RuNiAl2 in P4/mmm, Pd substituting for Ru, 25% Pd
functional: PBEsol
length of lattice vector a: 2.974 Å
lattice parameter c: 5.689 Å
average distance from the impurity site to the 14 nearest atoms: 2.733 Å
relative change in volume per atom: 0.423 %

MoCoNiSi<sub>3</sub> in R3m, Fe at the Co position, 14.3% Fe doping
functional: PBEsol
length of lattice vector a: 3.781 Å
lattice parameter c: 19.43 Å
average distance from the impurity site to the 8 nearest atoms: 2.334 Å
relative change in volume per atom: 0.115 %

HfTiN<sub>2</sub> in P4/mmm, Zr at the Ti position, 25% Zr doping
functional: PBEsol
length of lattice vector a: 3.119 Å
lattice parameter c: 4.407 Å
average distance from the impurity site to the 6 nearest atoms: 2.257 Å
relative change in volume per atom: 2.613 %

CuPt-type InGaP<sub>2</sub>
functional: PBEsol
length of lattice vector a: 3.974 Å
lattice parameter c: 19.99 Å
theoretical density: 4.493 g cm⁻³
average nearest-neighbor distance ⟨d<sub>NN</sub>⟩: 2.336 Å
shortest interatomic distance: 2.198 Å

Sr<sub>2</sub>HfTiO<sub>6</sub> in I4/m, Ta at the Hf position, sublattice concentration 1/4
functional: PBEsol
length of lattice vector a: 5.596 Å
lattice parameter c: 8.028 Å
average distance from the impurity site to the 6 nearest atoms: 1.993 Å
relative change in volume per atom: -0.341 %

TiMoN in I4<sub>1</sub>md
functional: PBEsol
length of lattice vector a: 4.187 Å
lattice parameter c: 8.086 Å
theoretical density: 7.394 g cm⁻³
average nearest-neighbor distance ⟨d<sub>NN</sub>⟩: 2.036 Å
shortest interatomic distance: 2.027 Å

InGa2Al2Sb5 in Cm
functional: PBE
length of lattice vector a: 14.75 Å
lattice constant b: 4.450 Å
lattice parameter c: 10.89 Å
theoretical density: 4.896 g cm⁻³
average nearest-neighbor distance ⟨d<sub>NN</sub>⟩: 2.703 Å
β angle of the conventional unit cell: 119.5 degrees

CdZn<sub>2</sub>O<sub>3</sub> in Imm2
functional: PBEsol
length of lattice vector a: 3.302 Å
lattice constant b: 10.01 Å
lattice parameter c: 4.730 Å

InGaSeTe in R3m
functional: PBE+D3(BJ)
length of lattice vector a: 4.045 Å
lattice parameter c: 24.96 Å
theoretical density: 5.510 g cm⁻³
average nearest-neighbor distance ⟨d<sub>NN</sub>⟩: 2.635 Å
mean spacing of neighbouring layers: 8.319 Å

lithium thiogallate in R3m
functional: PBE
length of lattice vector a: 3.607 Å
lattice parameter c: 19.57 Å
theoretical density: 3.179 g cm⁻³
average nearest-neighbor distance ⟨d<sub>NN</sub>⟩: 2.436 Å
shortest interatomic distance: 2.419 Å
experiment: LiGaS2 (Pna21): density = 2.94 g/cm³ (calculated X-ray density)

Ti3Nb2N5 in Immm
functional: PBEsol
length of lattice vector a: 3.004 Å
lattice constant b: 4.283 Å
lattice parameter c: 15.22 Å
theoretical density: 6.775 g cm⁻³
average nearest-neighbor distance ⟨d<sub>NN</sub>⟩: 2.109 Å
shortest interatomic distance: 2.090 Å

SnGeSe<sub>4</sub> in I-4
functional: PBEsol
length of lattice vector a: 5.811 Å
lattice parameter c: 10.12 Å

zinc oxide in I4/mmm, -0.8% biaxial strain in the (001) plane
functional: PBEsol
length of lattice vector a: 2.998 Å
lattice parameter c: 4.316 Å

Hf3Ge2 in P4/mbm
functional: PBE
length of lattice vector a: 7.157 Å
lattice parameter c: 3.701 Å
experiment: a = 7.06, c = 3.72 Å (U3Si2 type)

D023 hafnium trialuminide
functional: r2SCAN
length of lattice vector a: 3.976 Å
lattice parameter c: 17.06 Å
experiment: a = 3.988, c = 17.14 Å (powder X-ray diffraction)

AuMnSn in F-43m
functional: PBE
length of lattice vector a: 6.372 Å
experiment: a = 6.341 Å

1T-lithium titanium disulfide
functional: PBEsol
length of lattice vector a: 3.388 Å
lattice parameter c: 6.181 Å
theoretical density: 3.215 g cm⁻³
average nearest-neighbor distance ⟨d<sub>NN</sub>⟩: 2.469 Å
shortest interatomic distance: 2.445 Å
experiment: a = 3.435, c = 6.18 Å (filled CdI2 type)

Mg<sub>2</sub>Cd<sub>2</sub>S<sub>3</sub>Se in Cmmm, Sb at the Se position, biaxial ε<sub>∥</sub> = -1% on (010) ≡ {001}_tet, doping level 1/4
functional: PBE
length of lattice vector a: 7.623 Å
lattice constant b: 11.09 Å
lattice parameter c: 3.810 Å
average distance from the impurity site to the 6 nearest atoms: 2.850 Å
relative change in volume per atom: 0.857 %

gallium nitride, Se at the N position, sublattice concentration 1/18
functional: PBEsol
length of lattice vector a: 3.232 Å
lattice parameter c: 5.287 Å
average distance from the impurity site to the 4 nearest atoms: 2.348 Å
relative change in volume per atom: 5.282 %

palladium, Pt on a lattice site, sublattice concentration 1/27
functional: PBE
length of lattice vector a: 3.940 Å
average distance from the impurity site to the 12 nearest atoms: 2.786 Å
relative change in volume per atom: 0.040 %

L10 NiZn in P4/mmm, under +3% of biaxial strain in the (001) plane
functional: PBE
length of lattice vector a: 2.792 Å
lattice parameter c: 3.133 Å
experiment: unstrained NiZn (β1, CuAu (L1_0) type, P4/mmm): a = 2.747, c = 3.19 Å (at 50 at.% Ni, X-ray diffraction)

W<sub>3</sub>MoSi<sub>8</sub> in Cmmm
functional: PBE
length of lattice vector a: 4.567 Å
lattice constant b: 7.877 Å
lattice parameter c: 9.132 Å
theoretical density: 8.817 g cm⁻³
average nearest-neighbor distance ⟨d<sub>NN</sub>⟩: 2.612 Å
shortest interatomic distance: 2.603 Å

stishovite (SiO2) in P42/mnm
functional: PBEsol
length of lattice vector a: 4.197 Å
lattice parameter c: 2.679 Å
theoretical density: 4.229 g cm⁻³
average nearest-neighbor distance ⟨d<sub>NN</sub>⟩: 1.766 Å
shortest interatomic distance: 1.766 Å
experiment: a = 4.179, c = 2.665 Å (stishovite, 298 K, X-ray diffraction), density = 4.29 g/cm³ (stishovite (rutile structure), 298 K)

Ag<sub>2</sub>CuSn in Pmm2, Ga at the Sn position (site 1 of 2), 25% Ga doping
functional: PBE
length of lattice vector a: 4.646 Å
lattice constant b: 5.953 Å
lattice parameter c: 5.047 Å
average distance from the impurity site to the 12 nearest atoms: 2.853 Å
relative change in volume per atom: -2.595 %

SnSi3 in R3m
functional: PBE
length of lattice vector a: 4.073 Å
lattice parameter c: 20.05 Å

nevskite (bismuth monoselenide)
functional: PBE+D3(BJ)
length of lattice vector a: 4.221 Å
lattice parameter c: 22.64 Å
experiment: a = 5.99 Å (298 K)

GaAl<sub>4</sub>As<sub>5</sub> in R3m, S at the As position (site 2 of 5), sublattice concentration 1/15
functional: PBEsol
length of lattice vector a: 4.019 Å
lattice parameter c: 48.96 Å
average distance from the impurity site to the 4 nearest atoms: 2.447 Å
relative change in volume per atom: -0.633 %

In<sub>2</sub>GaN<sub>3</sub> in Cmc2<sub>1</sub>
functional: PBE
length of lattice vector a: 10.39 Å
lattice constant b: 5.994 Å
lattice parameter c: 5.581 Å
theoretical density: 6.523 g cm⁻³
average nearest-neighbor distance ⟨d<sub>NN</sub>⟩: 2.043 Å
shortest interatomic distance: 1.973 Å

alpha-PbO2-type titanium dioxide, Nb at the Ti position, 12.5% Nb doping
functional: PBE
length of lattice vector a: 4.615 Å
lattice constant b: 5.594 Å
lattice parameter c: 4.975 Å
average distance from the impurity site to the 6 nearest atoms: 2.005 Å
relative change in volume per atom: 1.943 %

TiNbO<sub>4</sub> in P-42<sub>1</sub>m
functional: PBE
length of lattice vector a: 4.768 Å
lattice parameter c: 6.023 Å

RbKBrI in P4/mmm
functional: PBE
length of lattice vector a: 5.003 Å
lattice parameter c: 7.200 Å
theoretical density: 3.053 g cm⁻³
average nearest-neighbor distance ⟨d<sub>NN</sub>⟩: 3.538 Å
shortest interatomic distance: 3.538 Å

Pt<sub>5</sub>TlSi in P4/mmm, In at the Tl position, 1 in every 4, with +2.25% equibiaxial strain parallel to (001) in the ordered crystal's frame
functional: PBEsol
length of lattice vector a: 4.048 Å
lattice parameter c: 6.928 Å
average distance from the impurity site to the 12 nearest atoms: 2.860 Å
relative change in volume per atom: -0.415 %